DFT results

With N12, we obtain for a neutral interstitial H atom (Hᵢ) in lithium hexafluoroplatinate(IV) (Li₂PtF₆) (P4₂/mnm, #136) (36-atom cell) a theoretical widest band gap in the vicinity of the Fermi level of 1.435 eV and a theoretical HOMO-LUMO gap of 0.000 eV. With DD-PBE0, we obtain for S substituting for Se (site 1 of 2) in BaGa2Se4 (Cccm) (1 in 16) a theoretical widest band gap in the vicinity of the Fermi level of 3.148 eV and a theoretical HOMO-LUMO gap of 3.148 eV. With r2SCAN+rVV10, we obtain for a substitutional Lu impurity at the Ba site (Lu_Ba) in NiBa₃O₄ (R3̄c, #167) (1 in 12) a theoretical widest band gap in the vicinity of the Fermi level of 0.768 eV and a theoretical HOMO-LUMO gap of 0.292 eV. With r2SCAN, we obtain for Br substituting for Cl in Tl2TiFCl4 (P4/mmm) (1 in 16) (remark: doubtful) a theoretical widest band gap in the vicinity of the Fermi level of 1.459 eV. With r2SCAN, we obtain for P substituting for Cu in stannite Cu2ZnGeS4 (I-42m) (1 in 10) a theoretical widest band gap in the vicinity of the Fermi level of 0.789 eV and a theoretical HOMO-LUMO gap of 0.789 eV. In the lab, undoped Cu2ZnGeS4 (stannite, I-42m) shows a band gap of 2.25 eV (300 K, direct). Calculations on Na₂K₂SSe (P4mm, #99) with HSE06 yield a theoretical widest band gap in the vicinity of the Fermi level of 3.151 eV and a theoretical HOMO-LUMO gap of 3.151 eV. With HSE06, we obtain for a substitutional Bi impurity at the Cr site (Bi_Cr) (site 2 of 2) in CrRbCl₃ (C2/c, #15) (1 in 8) (remark: not the ground state) a theoretical widest band gap in the vicinity of the Fermi level of 1.899 eV, a theoretical HOMO-LUMO gap of 1.899 eV and a maximum local spin moment of 3.604 Bohr magnetons. Calculations on a neutral S-on-Se antisite (S_Se) (site 3 of 4) in Zn₃SSe₂ (Cm, #8) (36-atom cell) with r2SCAN+D3(BJ) yield a theoretical widest band gap in the vicinity of the Fermi level of 2.100 eV and a theoretical HOMO-LUMO gap of 2.100 eV. Calculations on a neutral La-on-Ba antisite in Ba2LaRuO6 (P-1) (30-atom cell) with r2SCAN (remark: not the ground state) yield a theoretical widest band gap in the vicinity of the Fermi level of 1.267 eV and a theoretical HOMO-LUMO gap of 0.000 eV. Calculations on Cd substituting for Mg in orthorhombic MgGeN2 (Pna21) (25% Cd) with DD-r2SCANH yield a theoretical widest band gap in the vicinity of the Fermi level of 4.155 eV and a theoretical HOMO-LUMO gap of 4.155 eV. When MgGeN2 (Pna21) is measured, the band gap is 4.28 eV (film, optical transmittance). With HSE12, we obtain for a substitutional Al impurity at the vanadium site (Al_V) (4-fold site) in VSc₂O₅ (I4̄, #82) (1 in 5) (remark: doubtful) a theoretical widest band gap in the vicinity of the Fermi level of 2.576 eV. Calculations on a substitutional Cl impurity at the O site (Cl_O) in MgBa₂B₂O₆ (R3̄m, #166) (1 in 24) with r2SCAN yield a theoretical widest band gap in the vicinity of the Fermi level of 2.864 eV and a theoretical HOMO-LUMO gap of 2.083 eV.